Calculations on orthorhombic N1 Nb3 Pt1 (#47) with r2SCAN yield a density of states within about 0.2 eV of the Fermi energy of 0.720 states/eV per atom.
With MS0, we obtain for tetragonal Fe7 N2 Ni1 (#139) a density of states within about 0.2 eV of the Fermi energy of 0.461 states/eV per atom, an electron spin polarization in an energy window around EF of -48.84 % and a maximum local spin moment of 3.139 μB.
Experimentally, Mn2 Sb1 (P4/nmm) has an ordered moment of 3.87 μB (Cu2Sb type, for Mn, M(II) site). With MS-B86bl, we obtain for tetragonal Mn2 Sb1 (#129) (remark: not the ground state) a density of states within about 0.2 eV of the Fermi energy of 0.557 states/eV per atom, an electron spin polarization in an energy window around EF of -11.99 % and a maximum local spin moment of 3.798 μB.
Calculations on HfPd3Zn2 (P4/mmm) (on the lattice of NbPd3Zn2) with r2SCAN yield a density of states within about 0.2 eV of the Fermi energy of 0.371 states/eV per atom, an isotropically averaged Drude plasma energy of 5.665 eV, an ωp (basal plane) of 5.540 eV, a Drude plasma energy ħω_p along the c axis of 5.906 eV, a directionally averaged resistivity–mean free path product of 11.53 10⁻¹⁶ Ω m² and a product of resistivity and electron mean free path in the ab plane of 11.35 10⁻¹⁶ Ω m².
Calculations on hexagonal Ca1 Mg6 Y1 (#187) with AM05 yield a density of states within about 0.2 eV of the Fermi energy of 0.774 states/eV per atom.
Calculations on hexagonal Ag1 Si1 Y1 (#186) with MS-PBEl yield a density of states within about 0.2 eV of the Fermi energy of 0.168 states/eV per atom.
With optB88-vdW, we obtain for Nb2Ti2CN3 (Pm) (on the lattice of Nb2W2CN3) a density of states within about 0.2 eV of the Fermi energy of 0.654 states/eV per atom, an electron spin polarization in an energy window around EF of 8.73 % and a maximum local spin moment of 0.286 μB.
With r2SCAN, we obtain for CaScCu2Pb2 (P-3m1) (+1.5% biaxial strain in the (0001) plane) a density of states within about 0.2 eV of the Fermi energy of 0.427 states/eV per atom and an average in-plane normal stress (+ tensile, − compressive) of 1.303 GPa.
With PBEsol, we obtain for tetragonal Sc1 Zn1 Zr1 (#129) (lattice fixed to that of ScZrAl) a density of states within about 0.2 eV of the Fermi energy of 1.202 states/eV per atom, an isotropically averaged Drude plasma energy of 3.500 eV, an ωp (basal plane) of 3.841 eV, a Drude plasma energy ħω_p along the c axis of 2.692 eV, a directionally averaged resistivity–mean free path product of 12.73 10⁻¹⁶ Ω m² and a product of resistivity and electron mean free path in the ab plane of 10.49 10⁻¹⁶ Ω m².
Calculations on Sn3Si2C3 (Fmm2) (on the lattice of Ge3Si2C3) with TM yield a density of states within about 0.2 eV of the Fermi energy of 0.123 states/eV per atom.
Calculations on tetragonal Ag2 Cu3 Ta1 (#99) (pressure: 8 GPa) with PBEsol yield a density of states within about 0.2 eV of the Fermi energy of 0.493 states/eV per atom.
Calculations on trigonal Pt2 Sc3 (#164) with PBEsol yield a density of states within about 0.2 eV of the Fermi energy of 0.533 states/eV per atom, a Voigt–Reuss–Hill shear modulus of 47.40 GPa, an aggregate Young's modulus Y (VRH) of 125.5 GPa, an elastic tensor component C11 of 175.5 GPa, an elastic tensor component C12 of 86.17 GPa and an elastic tensor component C13 of 90.87 GPa.
With LDA+SOC, we obtain for tetra-auricupride (AuCu) ([100] axis strained uniaxially by +2%) a density of states within about 0.2 eV of the Fermi energy of 0.296 states/eV per atom and an average band velocity magnitude at EF of 9.378 10⁵ m/s.
With TM, we obtain for WMoAl2 (Pm) a density of states within about 0.2 eV of the Fermi energy of 0.499 states/eV per atom.
Calculations on Ga2SbSe4 (I4/m) with r2SCAN yield a density of states within about 0.2 eV of the Fermi energy of 0.640 states/eV per atom.
With r2SCAN, we obtain for rhombohedral C2 Ti2 V1 (#166) a density of states within about 0.2 eV of the Fermi energy of 0.740 states/eV per atom, an isotropically averaged Drude plasma energy of 3.701 eV, an ωp (basal plane) of 3.793 eV, a Drude plasma energy ħω_p along the c axis of 3.509 eV, a directionally averaged resistivity–mean free path product of 10.99 10⁻¹⁶ Ω m² and a product of resistivity and electron mean free path in the ab plane of 9.982 10⁻¹⁶ Ω m².
Calculations on Mg2CoSn (P63/mmc) with PBEsol yield a density of states within about 0.2 eV of the Fermi energy of 0.571 states/eV per atom.
With r2SCAN+rVV10, we obtain for CaFe2SiP (I4mm) a density of states within about 0.2 eV of the Fermi energy of 0.737 states/eV per atom.
With LDA (VWN), we obtain for ThCr2Si2-type BaRh₂As₂ a density of states within about 0.2 eV of the Fermi energy of 0.696 states/eV per atom.
With TM, we obtain for cubic Cu1 Ni4 Ta1 (#216) a density of states within about 0.2 eV of the Fermi energy of 0.683 states/eV per atom.
Calculations on orthorhombic C3 Nb1 Si2 (#44) with r2SCAN yield a density of states within about 0.2 eV of the Fermi energy of 0.386 states/eV per atom.
Calculations on Pd3In (Pm-3m) (+1.5% biaxial strain in the (111) plane, other dimensions held) with PBEsol yield a density of states within about 0.2 eV of the Fermi energy of 0.852 states/eV per atom, an average band velocity magnitude at EF of 3.395 10⁵ m/s, a ΔE vs. the undeformed cell of 8.227 meV per atom and an average in-plane normal stress (+ tensile, − compressive) of 5.354 GPa.
Calculations on W3Si4 (I4/mmm) with HISS yield a density of states within about 0.2 eV of the Fermi energy of 0.147 states/eV per atom.
Calculations on Zr3Co (Cmcm) (+2.25% shear strain between [010] and [001]) with PBEsol yield a density of states within about 0.2 eV of the Fermi energy of 1.136 states/eV per atom, a ΔE vs. the undeformed cell of 1.283 meV per atom and a τ of 0.961 GPa.
With optB88-vdW, we obtain for Sc4PAs3 (Cmmm) (-3% uniaxial strain along [010]) a density of states within about 0.2 eV of the Fermi energy of 0.135 states/eV per atom.
Calculations on hexagonal Ge1 Pd1 V1 (#189) with LDA (remark: not the ground state) yield a density of states within about 0.2 eV of the Fermi energy of 1.046 states/eV per atom, an electron spin polarization in an energy window around EF of 28.99 % and a maximum local spin moment of 0.957 μB.
When unstrained B1 Co2 (I4/mcm) is measured, the ordered moment is 0.764 μB (for Co, saturation magnetization). With optB88-vdW, we obtain for tetragonal B1 Co2 (#140) ((001) biaxial strain, ε = +1.6%) a density of states within about 0.2 eV of the Fermi energy of 1.146 states/eV per atom, an electron spin polarization in an energy window around EF of -51.03 % and a maximum local spin moment of 0.934 μB.
Calculations on hexagonal N1 Sc1 Sn1 (#187) with r2SCAN-L yield a density of states within about 0.2 eV of the Fermi energy of 0.281 states/eV per atom.
Calculations on cubic Al1 Mg1 Pt1 Rh1 (#216) with r2SCAN yield a density of states within about 0.2 eV of the Fermi energy of 0.444 states/eV per atom, an average band velocity magnitude at EF of 4.825 10⁵ m/s, an isotropically averaged Drude plasma energy of 5.447 eV and a directionally averaged resistivity–mean free path product of 14.23 10⁻¹⁶ Ω m².
Calculations on MoGeSi (C2/c) with PBEsol yield a density of states within about 0.2 eV of the Fermi energy of 0.297 states/eV per atom, a Voigt–Reuss–Hill shear modulus of 101.4 GPa, an aggregate Young's modulus Y (VRH) of 258.9 GPa, an isotropically averaged Drude plasma energy of 2.490 eV, a directionally averaged resistivity–mean free path product of 31.26 10⁻¹⁶ Ω m² and a Hill-averaged Poisson ratio of 0.277.
Calculations on tetragonal In1 O4 Zn3 (#121) with SG4 yield a density of states within about 0.2 eV of the Fermi energy of 0.137 states/eV per atom.
With PBEsol, we obtain for ZrAuCu4 (F-43m) (-0.8% biaxial strain in the (111) plane) a density of states within about 0.2 eV of the Fermi energy of 0.558 states/eV per atom, a ΔE vs. the undeformed cell of 1.741 meV per atom and an average in-plane normal stress (+ tensile, − compressive) of -2.575 GPa.